DFT results

At the DFT-r2SCAN level, CaZrCo4P4 in P4/mmm shows a calculated energy band gap of 0.00 eV. Measurements on TiSe2 (1T, normal state (1x1x1), P-3m1) find a band gap of 0.08 eV (300 K, ARPES). According to DFT-HSE06, TiSe2 in R-3m has a calculated energy band gap of 0.00 eV.